Calculated properties

We ran r2SCAN meta-GGA on Zn2Au3Nb (space group P4/mmm, no. 123) and found that its density is 13.85 g/cm³, its mean nearest-neighbour distance is 2.772 Å, its lattice constant a is 2.969 Å, its cell length c is 11.08 Å and its mean Au-site bond distance (CN = 12) is 2.854 Å.

We ran r2SCAN meta-GGA on TiNbW2Al12 (space group Pmmm) (+0.5% uniaxial strain along [100]) and found that its density of electronic states g(E) within roughly 0.4 eV on either side of the Fermi level is 0.313 states/eV per atom, its strain-induced change in total energy is 0.233 meV per atom and its σ (uniaxial, tension positive) is 0.899 GPa.

We ran SevenNet-l3i5 (machine-learned potential) on Ta4C5 (space group I4/m, no. 87) and found that its G_H is 153.8 GPa, its Young's modulus (Voigt–Reuss–Hill average) is 386.7 GPa, its elastic stiffness constant C11 is 486.1 GPa, its elastic stiffness constant C12 is 131.1 GPa, its elastic stiffness constant C13 is 145.5 GPa and its elastic stiffness constant C33 is 586.3 GPa.

We ran HSE06 hybrid DFT on ordered Cd0.4Hg0.6Te (space group R3m, no. 160) (remark: doubtful: differences from other cells or methods may come from unequal k-meshes, smearings or other settings) and found that its calculated E_g^dir is 0.385 eV.

We ran PET-OMat-S (machine-learned potential) on Co2AgSb4 (space group R-3m) and found that its G_H is 28.13 GPa, its Young's modulus (Voigt–Reuss–Hill average) is 76.09 GPa, its elastic stiffness constant C11 is 124.2 GPa, its elastic stiffness constant C12 is 68.82 GPa, its elastic stiffness constant C13 is 67.37 GPa and its elastic stiffness constant C33 is 118.2 GPa.

We ran rVV10 on tin ditelluride (SnTe2) (space group Pa-3, no. 205) (relaxed from the pyrite structure) and found that its volume is 37.5 Å³/atom.

We ran TM on Mo4Ti (space group C2/m, no. 12) and found that its density of electronic states g(E) within roughly 0.2 eV on either side of the Fermi level is 0.619 states/eV per atom.

When Au2SrSe2 (space group C2/c, no. 15) is calculated with DFT (PBEsol), the mean Au-site bond distance (CN = 9) is 3.121 Å.

We ran r2SCAN meta-GGA on CdHg3Zn3Te7 (space group R3m) (+2.4% biaxial strain in the (0001) plane, other dimensions held) and found that its mean nearest-neighbour distance is 2.762 Å, its d_min(Cd–first shell) is 2.847 Å and its maximum first-shell bond length around cadmium is 2.852 Å.

We ran HSE06 hybrid DFT on RbCl (space group R3m) and found that its volume is 36.9 Å³/atom. Experiment gives RbCl (Fm-3m) a volume of 35.63 Å³/atom (diffraction).

When SnTa3 (space group Pm-3n, no. 223) is calculated with AM05, the density of electronic states g(E) within roughly 0.2 eV on either side of the Fermi level is 1.184 states/eV per atom.

When Sn5Au6 (space group C2/c, no. 15) (biaxially strained by +1.5% in the (001) plane) is calculated with DFT (PBEsol), the volume is 22.2 Å³/atom.

When bcc Ar (space group Im-3m) is calculated with PBEsol+D3(BJ)-ATM, the CBM effective mass is 0.60 m_0. Measurements on Ar (solid, Fm-3m) find an electron mass of 0.5 m_e (from Wannier series of Xe impurity, impurity exciton spectra).

When PtPdRb2O4 (space group Amm2, no. 38) (biaxially strained by -2.4% in the (100) plane) is calculated with SevenNet-0 (machine-learned potential), the strain-induced change in total energy is 4.612 meV per atom and the mean in-plane normal stress in the tension-positive convention is -1.407 GPa.

We ran MACE-MPA-0 (machine-learned potential) on VNbZrN3 (space group Imm2, no. 44) and found that its volume is 10.8 Å³/atom.

We ran HSE06 hybrid DFT on BaSr2CaMg4Co4Sn8 (space group I4/mmm) and found that its calculated bandgap energy is 0.00 eV.